MgPd₇Te₂ (space group I4/mmm, #139), neutral Pd monovacancy (8-fold site), cell size N_atoms = 30 by DFT-r2SCAN => density of states within about 0.4 eV of the Fermi level 0.474 states/eV per atom
Cs₂H₄AsPO₈ (space group C2, #5) by TPSS (remark: doubtful) => hole mass (harmonic mean over directions) 6.638 m_e
CrRu₃ (space group P6₃/mmc, #194) by DFT-r2SCAN => volume 13.0 Å³/atom
VMo (space group Fd3̄m, #227), (110) slab, 8.6 Å thin film by r2SCAN+D3(BJ)-ATM => work function 4.66 eV
InGa3AsSb3 (space group R3m), neutral In-on-Sb antisite (next to 3 Ga and 1 In), 32-atom cell by DFT-r2SCAN => mean outward shift of the defect site's first shell of neighbours -0.029 Å, largest shift of a host atom 0.065 Å
CaZnAsH (space group R3̄m, #166), (112̄0) slab, 6.1 Å thin film by DFT-HSE06 => ionization energy 4.61 eV
GaBN₂ (space group Amm2, #38) by DFT (LDA) => mean electron mass 0.52 m_e
MnB₃ (space group C2/m, #12) by DFT-r2SCAN => density of states within about 0.4 eV of the Fermi level 0.239 states/eV per atom, spin polarisation near the Fermi level -2.22 %, shear modulus (Hill average) 191.6 GPa, Young's modulus (Hill average) 457.2 GPa, largest spin moment on one atom 1.564 μB, Poisson's ratio (Hill average) 0.194
Zr₂Rh₂In (space group P4/mbm, #127), neutral Rh on the In site, cell size N_atoms = 30 by DFT-PBEsol => density of states within about 0.4 eV of the Fermi level 0.676 states/eV per atom
AlInGaTe3 (space group C2/m) by DFT-r2SCAN (remark: doubtful: the cell and its end members may not have kept one structure) => energy of mixing from In2GaTe3 and Al2GaTe3 in the C2/m structure 3.278 meV/atom
Rh₂Pd (space group P3̄m1, #164), (0001) slab, 6.6 Å thin film by HISS+SOC => density of states within about 0.2 eV of the Fermi level 0.855 states/eV per atom
Hf₃WC₄ (space group C2/m, #12), (010) slab, 6.4 Å thin film by DFT-r2SCAN => surface energy 3.31 J/m2
Mg2SiO4 (space group Fd-3m) by SevenNet-0+D3(BJ) (machine-learned potential) => energy of formation -2.90 eV/atom; vs observed: formation enthalpy = -2133 kJ/mol, or -3.1584 eV/atom (γ, 298 K)
W₅Mo₄ (space group C2/m, #12), (100) slab, 18.9 Å thin film by EAM (force field) => surface energy 2.91 J/m2
MgSc₂Au₄In (space group R3̄m, #166), neutral In on the Au site (next to 6 Au, 1 In, 3 Mg and 4 Sc), cell size N_atoms = 32 by rev-vdW-DF2 => density of states within about 0.4 eV of the Fermi level 0.458 states/eV per atom
SnTeS₄, neutral Te monovacancy in a sheet, cell size N_atoms = 36 by DFT-PBEsol => theoretical widest gap near the Fermi level 0.714 eV, theoretical gap between filled and empty levels 0.000 eV
Zn2WO4 (space group C2/c) by WC (remark: doubtful) => mean electron mass 0.71 m_e
Ti₂Ga (space group I4/mmm, #139), W-on-Ti substitution, sublattice concentration 1/18 by DFT-PBEsol => density of states within about 0.4 eV of the Fermi level 0.941 states/eV per atom
Cd₅ZnS₅Te (space group Cm, #8), neutral S monovacancy (site 3 of 5), cell size N_atoms = 36 by DFT-PBEsol => theoretical widest gap near the Fermi level 0.897 eV, theoretical gap between filled and empty levels 0.897 eV
GaAl3N3Sb, sheet by DFT (LDA) (remark: doubtful) => work function 4.81 eV
RhNiZn2 (space group Fm-3m), (110) surface, 4.1 Å film by DFT (LDA) => density of states within about 0.2 eV of the Fermi level 1.198 states/eV per atom
Nb2Te (space group P4/nmm), sheet, 1 layer by r2SCAN+D3(BJ) => mean distance to the nearest neighbour 2.866 Å, height between the outermost atoms 7.567 Å, lattice constant a 3.472 Å
Hf₅In (space group P6̄2m, #189) by DFT (LDA) => density of states within about 0.2 eV of the Fermi level 0.744 states/eV per atom
2H-WS2 (space group P63/mmc), sheet, 2 layers by r2SCAN+rVV10 => theoretical smallest direct gap 1.937 eV; vs observed: WS2 (P63/mmc): smallest direct gap = 1.97 eV (roughly, as the A exciton's energy, at an unstated temperature, by spectroscopic ellipsometry, on exfoliated multilayer flakes)
Cu₂ZnO₃ (space group Pmmn, #59), (100) slab, 7.8 Å thin film by DFT-HSE06 => theoretical band gap 0.52 eV
TiRh₃ (space group Pm3̄m, #221) by SCAN => density of states within about 0.4 eV of the Fermi level 0.849 states/eV per atom
MgRu₂Ge₂ (space group I4/mmm, #139) by MS-B86bl => density of states within about 0.2 eV of the Fermi level 0.243 states/eV per atom
ZnMoO₄ (space group P2/c, #13), (001) slab, 4.9 Å thin film by TASK => theoretical smallest direct gap 4.251 eV; vs observed: bulk ZnMoO4 (wolframite, P2/c): band gap = 3.22 eV
MgTi₂C (space group R3̄m, #166), (112̄0) slab, 9.2 Å thin film by DFT-PBEsol => density of states within about 0.2 eV of the Fermi level 0.851 states/eV per atom
SnGe₆S₃Te₄ (space group Cm, #8) by vdW-DF2 => theoretical widest gap near the Fermi level 0.339 eV, theoretical gap between filled and empty levels 0.339 eV
Pt2AgGa (space group P4/mmm), neutral Ga vacancy, 32-atom cell by DFT-r2SCAN => mean outward shift of the defect site's first shell of neighbours -0.049 Å, largest shift of a host atom 0.146 Å
Cs2Sb (space group Pnma), neutral Sb vacancy (11-fold site), 48-atom cell by DFT-r2SCAN (remark: doubtful: the result may have an error that comes from the set-up or the analysis) => largest spin moment on one atom 0.062 μB